* ordered SrRu2Si1.5Ge0.5 (Amm2, orthorhombic), at a pressure of 2.5 GPa: r2SCAN maximum distance from Ru to its first-shell neighbors 2.438 Å, volume strain ε_V -3.127 %
* NiSn3Sr (I4mm, tetragonal): HISS+SOC atomic volume 24 Å³ per atom [measured: volume 24.44 Å³/atom (diffraction)]
* ordered Cs0.25Li0.75Br (Pm-3m, cubic): r2SCAN (remark: doubtful: it includes the strain energy of another functional's geometry) formation energy from the elements -1.6 eV/atom
* cubic trivanadium silicide: r2SCAN (remark: without LO-TO splitting) highest optical phonon frequency at Γ 351 cm^-1
* ordered Cs0.25Rb1.75Te (Pm, monoclinic): SCAN+rVV10 electron band mass 0.27 m0
* AsKLi2 (Pmmn, orthorhombic): HSE06 theoretical band-gap energy 1.4 eV
* Ra2LaRuO6 (Fm-3m): r2SCAN+rVV10 (remark: not the ground state) magnetization M 0.3 μB/atom
* ordered Na0.5K0.5In0.5Ga0.5F3 (F-43m, cubic): PET-MAD-S 1.6 (machine-learned potential) formation energy from the elements -2.8 eV/atom
* AlB3P2Sb2 (Cmm2, orthorhombic), at a pressure of 3 GPa: PET-MAD-S 1.6 (machine-learned potential) min. optical phonon freq. at Γ (imag. as negative) 94.86 cm^-1
* ScAuZnIn (F-43m): LDA formation energy from the elements -0.5 eV/atom
* In2O6TiZn (R3, rhombohedral), -4.5% strain along [0001], no Poisson relaxation: SCAN+rVV10 strain energy per atom 17.21 meV/atom, uniaxial stress (+ tensile, − compressive) -10.52 GPa
* LaLuCu2O2S2 (P4mm): MACE-MPA-0+D3(BJ) (machine-learned potential) B_0 98 GPa